First-principles data

With MS2, we obtain for hcp Ho in P6_3/mmc, No. 194 a length of lattice vector a of 3.549 Å and a c lattice constant of 5.505 Å. Experimentally, it has a = 3.578 Å (hcp).

Calculations on Cr3Ir in Pm-3n with optB88-vdW yield a length of lattice vector a of 4.665 Å. Experimentally, Cr3Ir (Pm-3n) has a = 4.668 Å (A15).

Calculations on hambergite (BBe2HO4) with BLYP yield a length of lattice vector a of 4.481 Å, a cell parameter along the b axis of 10.037 Å and a c lattice constant of 12.409 Å. In the lab, it shows a = 4.434, b = 9.754, c = 12.231 Å (diffraction, on the paper's own axes).

Calculations on γ-CuTi-type AgTi with OFR2 yield a length of lattice vector a of 2.887 Å and a c lattice constant of 8.048 Å. In experiments on it, a = 2.903 Å.

With PBE0, we obtain for In3Pd2 in P-3m1, No. 164 a length of lattice vector a of 4.566 Å and a c lattice constant of 5.541 Å. Experiment gives it a = 4.53, c = 5.5 Å (D5_13 type).

With B3LYP, we obtain for chalcopyrite ZnSiAs2 in I-42d a length of lattice vector a of 5.704 Å and a c lattice constant of 11.097 Å. Measurements on ZnSiAs2 (I-42d) find a = 5.61, c = 10.88 Å (chalcopyrite, 298 K).

Calculations on Ag2KS4Sb in I-42m, No. 121 with HSE06+D3 yield a length of lattice vector a of 6.829 Å and a c lattice constant of 8.206 Å. Measurements on it find a = 6.886, c = 8.438 Å (crystal structure determination).

With AM05, we obtain for GaMnNi2 in Fm-3m, No. 225 a length of lattice vector a of 5.709 Å. As measured, GaMnNi2 (Fm-3m) has a = 5.827 Å (L21, 293 K, X-ray diffraction).